{"formula": "L10 PdZn", "sg": "P4/mmm", "xc": "r2SCAN meta-GGA", "atomic volume [A^3/atom]": 14.0, "measured": "volume 14.06 Å³/atom (diffraction)"}
{"formula": "orthorhombic MgZnO2", "sg": "Pmc21, no. 26", "case": "under uniaxial strain of +1% in the [100] direction", "xc": "DFT (PBEsol)", "longest center-to-vertex distance in the O coordination polyhedron [angstrom]": 1.985, "mean transverse normal strain [%]": -0.374}
{"formula": "B1 silver monochloride", "case": "at p = 4 GPa", "xc": "DFT (PBEsol)", "atomic volume [A^3/atom]": 19.0, "measured": "AgCl (Fm-3m) at ambient pressure: volume 21.33 Å³/atom (diffraction)"}
{"formula": "tetragonal Sr2TiRuO6", "sg": "P4/mmm, no. 123", "xc": "DFT (PBE)", "unit-cell edge length a [angstrom]": 5.614, "unit cell dimension c [angstrom]": 3.889, "calculated density [g/cm3]": 5.693, "mean nearest-neighbor separation [angstrom]": 2.120, "shortest Ru–neighbor distance in the first coordination shell [angstrom]": 1.945, "longest center-to-vertex distance in the Ru coordination polyhedron [angstrom]": 2.004}